Within r2SCAN, trigonal Pt2Ga2Si in P-3m1 is found to have a volume per atom of 16.0 Å^3/atom.

triclinic Rb10K9In(N3)20 in P1 was studied in r2SCAN+rVV10, where its volume per atom equals 16.9 Å^3/atom.

Within r2SCAN+rVV10, tetragonal NaCa3MnMo3O16 in P-4 is found to have a volume per atom of 12.8 Å^3/atom.

Within HSEsol, orthorhombic Bi2TeO6 in P2_12_12_1 is found to have a volume per atom of 14.8 Å^3/atom.

Within r2SCAN+rVV10, monoclinic ordered Cd0.5Zn1.5SbN3 in P2_1 is found to have a volume per atom of 13.4 Å^3/atom.

KTiIO6 in P312 was studied in r2SCAN+rVV10, where its volume per atom equals 14.9 Å^3/atom.

Within r2SCAN, cubic ruthenium monohydride (RuH) in Fm-3m is found to have a volume per atom of 7.8 Å^3/atom.

In the lab, CuZn (Pm-3m) shows a volume of 12.77 Å³/atom (diffraction). beta-brass (CuZn) in Pm-3m was studied in r2SCAN, where its volume per atom equals 12.4 Å^3/atom.

Measurements on Ga2O3 (C2/m) find a volume of 10.44 Å³/atom (273 K, diffraction). orthorhombic gallium(III) oxide (Ga2O3) in Pnma was studied in r2SCAN+rVV10, where its volume per atom equals 10.4 Å^3/atom.

tetragonal RbRh4Ge3 in P4/mmm was studied in r2SCAN+rVV10, where its volume per atom equals 19.7 Å^3/atom.

Within r2SCAN, monoclinic TmV31C31H in C2/m is found to have a volume per atom of 9.1 Å^3/atom.

trigonal Ga2Ti4N3 in P-3m1 was studied in r2SCAN, where its volume per atom equals 11.9 Å^3/atom.

Mo4Pd3 in I4/mmm (no spin) was studied in r2SCAN, where its volume per atom equals 15.2 Å^3/atom.

Within r2SCAN+rVV10, RbY2AsTe2 in P-3m1 is found to have a volume per atom of 32.0 Å^3/atom.

cubic TlTaF6 in Pa-3 was studied in r2SCAN, where its volume per atom equals 17.6 Å^3/atom.

Within r2SCAN, Zr5Ge4 in P4/m is found to have a volume per atom of 21.0 Å^3/atom.